| crystal | space group | system | method | remark | result | expt. |
|---|---|---|---|---|---|---|
| Na2PdC2 | P-3m1 | +2.4% biaxial strain in the (0001) plane | DFT-PBEsol | - | volume 18.8 Å3/atom | - |
| tetragonal PtNi3Al4 | No. 123 | -4.5% uniaxial strain along [110], other dimensions held | SevenNet-0 (machine-learned potential) | - | strain energy Es 20.16 meV per atom; applied uniaxial stress (σ > 0 for tension) -11.84 GPa | - |
| ZrCrN2 | R-3m | at 6 GPa | BLYP | - | net magnetization 0.51 μB/atom | - |
| tetragonal ordered Ba0.5Sr0.5TiO3 | No. 107 | -2% uniaxial strain along [100] | DFT-PBE | doubtful | hole effective mass mh* harmonically averaged over directions 1.173 m_e | - |
| Ga2PSb | P3m1 | - | DFT-r2SCAN | without LO-TO splitting | maximum zone-center phonon frequency (no LO-TO splitting) 347 1/cm | - |
| tetragonal KLi2AuO2 | No. 107 | +1.5% uniaxial strain along [110] | DFT-PBE | - | average strain perpendicular to the loading direction -0.185 % | - |
| Bi-IV | - | +1.5% biaxial strain in the (100) plane | DFT-PBEsol | - | DOS within ~0.2 eV of EF 0.538 states/eV per atom; mean in-plane stress σ∥ (positive = tensile) 1.181 GPa | - |
| monoclinic Sc5InN6 | No. 10 | +2.4% biaxial strain in the (001) plane, other dimensions held | DFT-PBEsol | - | electron band mass 0.27 m_e | - |
| YTiO3 | Pm-3m | - | DFT-PBE | - | density 5.224 g/cc; ⟨dNN⟩ 2.104 Å; a 3.887 Å; average nearest-neighbor distance at the 6-coordinate Ti site 1.944 Å | - |
| TiVO4 | I-4m2 | started as Pmn21 | DFT-r2SCAN | doubtful: it includes the strain energy of another functional's geometry | relative energy vs. the P21/c polymorph 18.63 meV per atom | - |
| Y4PO4Cl | P2/m | - | PBE0@PBE | - | computed energy gap 2.94 eV | - |
| orthorhombic MgCdHF3 | No. 63 | on the lattice of MgZnHF3 | optB88-vdW | - | computed smallest direct gap 5.506 eV | - |
| tetragonal ordered Ge0.5Sn0.5O2 | No. 113 | - | DFT-PBE | doubtful: the gap is so narrow that the bands may be inverted | electron band mass 0.13 m_e | - |
| orthorhombic tridymite (SiO2) | C2221 | +3% uniaxial strain along [010] | DFT-PBEsol | - | a 4.992 Å; b 9.106 Å; density 2.130 g/cc; ⟨dNN⟩ 1.614 Å; shortest center-to-vertex distance in the Si coordination polyhedron 1.609 Å; longest Si–X distance (X = first-shell neighbor) 1.620 Å | SiO2 (C2221): a = 5.034, b = 8.755, c = 8.212 Å (diffraction, on the paper's own axes); unstrained SiO2 (α-tridymite, C2221): density 2.26 g/cm³ (natural mineral) |
| tetragonal Mg2SO | No. 123 | -1% biaxial strain in the (001) plane | DFT-PBEsol | without LO-TO splitting | maximum zone-center phonon frequency (no LO-TO splitting) 470 1/cm | - |
| monoclinic ordered PdGe0.5Si0.5 | No. 11 | - | DFT-PBEsol | - | DOS within ~0.2 eV of EF 0.258 states/eV per atom | - |
| orthorhombic TiNbCu2 | No. 25 | - | optB86b-vdW | - | volume 14.7 Å3/atom | - |
| hexagonal B2NSb | No. 187 | - | r2SCAN+rVV10 | - | heat of formation 1.60 eV atom⁻¹ | - |
| rhombohedral ordered CdSe0.5Te0.5 | No. 166 | - | DFT-PBE | - | DOS within ~0.2 eV of EF 0.299 states/eV per atom; Fermi velocity averaged over the Fermi surface 4.748 10⁵ m/s | - |
| tetragonal ordered AlAs0.5Sb0.5 | No. 115 | - | TPSS | without LO-TO splitting | maximum zone-center phonon frequency (no LO-TO splitting) 354 1/cm | - |
| tetragonal CoCu2Al | No. 99 | - | PET-OMat-S (machine-learned potential) | - | second-order elastic constant C44 103.6 GPa; Poisson's ratio (Hill) 0.363 | - |
| monoclinic LaY5Al2O12 | No. 8 | +1.12% shear strain between [001] and [010] | DFT-r2SCAN | - | ⟨dNN⟩ 1.994 Å; shortest center-to-vertex distance in the Al coordination polyhedron 1.760 Å; longest Al–X distance (X = first-shell neighbor) 1.781 Å | - |
| rhombohedral VAlO3 | No. 155 | +2% uniaxial strain along [11-20] | DFT-PBEsol | - | average strain perpendicular to the loading direction -0.628 % | - |
| HfTa2N3 | P2/m | - | PET-OMat-S (machine-learned potential) | - | softest optical mode frequency at q = 0 (negative if unstable) -158.6 1/cm | - |
| tetragonal TiMoRu2 | No. 123 | - | DFT-PBE | - | DOS within ~0.2 eV of EF 0.750 states/eV per atom; Fermi velocity averaged over the Fermi surface 4.377 10⁵ m/s | - |
| monoclinic Fe3PdNi2 | No. 12 | -1% biaxial strain in the (001) plane | DFT-PBEsol | - | net magnetization 1.57 μB/atom | - |
| trigonal Nd2O2Se | No. 164 | -2% biaxial strain in the (0001) plane | DFT-PBE | - | perpendicular strain ε⊥ along the (0001) normal 1.882 % | - |
| Hf2Pd | I4/mmm | - | RPBE | - | DOS within ~0.2 eV of EF 0.711 states/eV per atom; Fermi velocity averaged over the Fermi surface 4.147 10⁵ m/s | - |
| Ba3Ni4Si16 | I4/mmm | - | DFT-PBE | - | maximum local spin moment 0.000 μB | - |
| orthorhombic Ag3Cu3In2 | No. 25 | +2% uniaxial strain along [100] | PBE+D3(BJ) | - | DOS within ~0.2 eV of EF 0.286 states/eV per atom | - |
| α-TiO | No. 12 | - | GFN1-xTB (tight binding) | doubtful: it relaxed to a cell whose proportions differ from the given one's by over 8% | volume 10.8 Å3/atom | volume 10.80 Å³/atom (diffraction) |
| CsPbCl2Br | P4/mmm | -2% uniaxial strain along [100] | DFT-PBE | - | electron band mass 0.22 m_e | - |